{"formula": "HgCdS2", "sg": "#156", "xc": "DFT-PBE", "elastic constant C33 [GPa]": 84.52, "elastic constant C44 [GPa]": 13.96, "Poisson's ratio (Hill average)": 0.358, "longitudinal speed of sound in a polycrystal [km/s]": 3.539, "transverse speed of sound in a polycrystal [km/s]": 1.663, "elastic Debye temperature [K]": 187.0}
{"formula": "Ge5Si3", "sg": "#8", "case": "ε_[100] = +4.5%, uniaxial", "xc": "HSE06@PBE", "calculated band gap [eV]": 0.64}
{"formula": "GeSc2Se4", "case": "2D form, -0.75% in-plane biaxial strain", "xc": "DFT-HSE06", "remark": "doubtful", "electron affinity [eV]": 4.70}
{"formula": "Cs3K3FeO4", "sg": "#186", "xc": "PBE+U", "lattice constant a [Å]": 10.68, "lattice constant c [Å]": 6.520}
{"formula": "cubic cadmium telluride", "case": "lattice fixed to that of HgTe", "xc": "DFT-r2SCAN", "remark": "without LO-TO splitting", "highest zone-center phonon frequency [cm-1]": 135, "measured": "unstrained CdTe (F-43m): highest zone-centre phonon 141 cm⁻¹ (Raman scattering)"}
{"formula": "Y2O2Se", "sg": "P-3m1", "case": "+1% uniaxial strain along [0001]", "xc": "DFT-PBEsol", "calculated band gap [eV]": 1.95}
{"formula": "Hf3ZrO8", "sg": "#111", "xc": "RPBE", "calculated band gap [eV]": 4.47}
{"formula": "NaCuO2", "sg": "Cmc21", "xc": "DFT-r2SCAN", "volume [Å³/atom]": 11.8, "measured": "NaCuO2 (C2/m): volume 11.44 Å³/atom (diffraction)"}